Cs2CdSnTe4 [I-42m] by r²SCAN+rVV10 => volume 39.0 Å³ per atom
ZrNb2 [I4/mmm, #139] by r²SCAN => volume 19.7 Å³ per atom
Ba7BeSn12O32 [Cm, #8] by r²SCANh => volume 16.0 Å³ per atom
MgAl2Se4 [R-3m] by HSE06+D3 => volume 22.9 Å³ per atom
TaCo2Al5 [I4/mmm, #139] by r²SCAN => volume 13.5 Å³ per atom
As8Te3 [R-3m] by r²SCAN+D4 => volume 24.6 Å³ per atom
Nb4AlGeC2 [P-6m2, #187] by r²SCAN => volume 14.5 Å³ per atom
Cu3AsSe3S [Cm, #8] by r²SCAN => volume 20.5 Å³ per atom
ScSb15O24 [Pm, #6] by r²SCAN => volume 17.1 Å³ per atom
CuTi6N4 [R-3m, #166] by r²SCAN => volume 11.3 Å³ per atom
Mg2ZnS3 [Cc, #9] by r²SCAN => volume 21.6 Å³ per atom
iron carbide (Fe3C) [P6_322, #182] by r²SCAN => volume 10.2 Å³ per atom [expt.: Fe3C (Pnma): volume = 9.66 Å³/atom (60 K, diffraction)]
CuPt-ordered Ga0.5Al0.5As [R3m, #160] by HSE => volume 22.9 Å³ per atom
Sr2TaO4 [I4/mmm, #139] by r²SCAN => volume 14.6 Å³ per atom
TmBi2O4Br [P4/mmm] by r²SCAN => volume 17.1 Å³ per atom [expt.: volume = 16.95 Å³/atom (diffraction)]
HfTi2N2 [Immm, #71] by r²SCAN+rVV10 => volume 12.2 Å³ per atom
La3Pd7Ge4 [Immm, #71] by r²SCAN => volume 19.4 Å³ per atom
Nb13Pt3 [Amm2, #38] by r²SCAN => volume 17.4 Å³ per atom
Y4GaTe3 [Cmmm, #65] by r²SCAN => volume 28.8 Å³ per atom
HfZn3 [P63/mmc] by r²SCAN => volume 15.6 Å³ per atom
ZnAlAsS [R3m, #160] by r²SCAN => volume 21.3 Å³ per atom
Pt4Cu3Ge [P4/mmm] by r²SCAN => volume 13.9 Å³ per atom
Zn2Fe3CrO8 [R-3m, #166] by r²SCAN+U => volume 10.7 Å³ per atom
SrCaCdP2 [Cmc2_1, #36], no spin by r²SCAN => volume 25.5 Å³ per atom
TmCu4Al8 [I4/mmm, #139] by r²SCAN => volume 14.8 Å³ per atom
Hf2AuN [P6_3/mmc, #194] by r²SCAN => volume 15.8 Å³ per atom
ordered Sc0.125Ga0.875N [Cm, #8] by HSE => volume 11.7 Å³ per atom
PbSbO2I [Cmcm, #63] by HSE06+D3 => volume 20.8 Å³ per atom
Sb6O8S [R-3, #148] by HSE => volume 17.5 Å³ per atom
Y3CuSi2 [Pnma] by r²SCAN => volume 22.3 Å³ per atom
Mg7BeAl16Ge8N32 [I-42m, #121] by r²SCANh => volume 10.8 Å³ per atom
suredaite (PbSnS3) by r²SCAN+rVV10 => volume 23.7 Å³ per atom